Calculated properties

At the PET-OMat-S (machine-learned potential) level, In4 P1 Sb3 in R3m (-2.25% uniaxial strain along [0001]) shows a mean atomic volume of 34 A^3/atom. At the r²SCAN+D3(BJ)-ATM+SOC level, Cd1 Mg1 Rh8 Si2 Zn4 in I4/mmm shows a mean atomic volume of 13 A^3/atom. According to BEEF-vdW, C2 Hf7 N2 Nb1 in Pmm2 has a mean atomic volume of 16 A^3/atom. At the revTPSS level, Ag2 In2 Y1 in I4/mmm shows a mean atomic volume of 22 A^3/atom. According to DFT-r2SCAN, Mo1 V11 in Immm (-0.75% uniaxial strain along [010]) has a mean atomic volume of 13 A^3/atom. According to PET-OMat-S (machine-learned potential), Co1 Ni4 Pd6 Pt1 in Amm2 has a mean atomic volume of 14 A^3/atom. At the DFT-PBEsol level, Ag2 Ba1 Ge2 in I4/mmm (+0.8% uniaxial strain along [100]) shows a mean atomic volume of 22 A^3/atom. In experiments on unstrained Ag2 Ba1 Ge2 (I4/mmm), the volume is 22.42 Å³/atom (diffraction). According to mBEEF, Bi1 Mo1 N2 in R-3m has a mean atomic volume of 14 A^3/atom. According to DFT-r2SCAN, Al2 Co1 in I4<sub>1</sub>/amd has a mean atomic volume of 14 A^3/atom. According to DFT-r2SCAN, MgNi4Ga3 in R-3m (at 2 GPa) has a mean atomic volume of 12 A^3/atom. According to DFT-r2SCAN, Sb1 Se3 Te1 in P2<sub>1</sub>/m (at 6 GPa) has a mean atomic volume of 25 A^3/atom. According to r²SCAN+D3(BJ), Hf1 Se6 Zr2 in P-31c has a mean atomic volume of 25 A^3/atom.